| Crystal | Symmetry | Case | Method | Remark | Result | expt. |
|---|---|---|---|---|---|---|
| TiCoMoAl | F-43m, No. 216 | constrained to the TiWMoAl lattice | DFT (PBEsol) | doubtful | average Fermi velocity 2.421 10⁵ m/s | - |
| CoFe | Pm-3m | +2% uniaxial strain along [111] | EAM (force field) | - | energy relative to the unstrained structure 4.088 meV atom⁻¹; σ_uniaxial (tensile > 0) 5.550 GPa | - |
| SrN₂ | I4/mmm, No. 139 | - | DFT (r2SCAN) | - | DOS within ~0.2 eV of EF 0.513 states/eV per atom; average Fermi velocity 5.105 10⁵ m/s | - |
| In₂Al₅AsSb₄P₂ | Cm, No. 8 | ε_[100] = -1%, uniaxial | DFT (PBEsol) | - | maximum first-shell P–neighbour separation r_max 2.582 Å; mean transverse normal strain 0.330 % | - |
| ZrSi | P6₃/mmc, No. 194 | (0001) plane strained biaxially by -1.6% | DFT (PBEsol) | - | energy relative to the unstrained structure 4.426 meV atom⁻¹; average in-plane normal stress (+ tensile, − compressive) -2.083 GPa | - |
| C15 CaNi₂ | Fd-3m, No. 227 | 1.5 GPa | AM05 | - | V/N 14.3 Å3/atom | - |
| L12 FeNi₃ | - | - | DFT (PBE) | - | V/N 11.1 Å3/atom | volume = 11.14 Å³/atom (diffraction) |
| ordered Na₀.₅Li₀.₅Ta₀.₅Nb₀.₅O₃ | C2, No. 5 | - | MACE-MPA-0 (machine-learned potential) | - | ΔEf -2.68 eV/atom | - |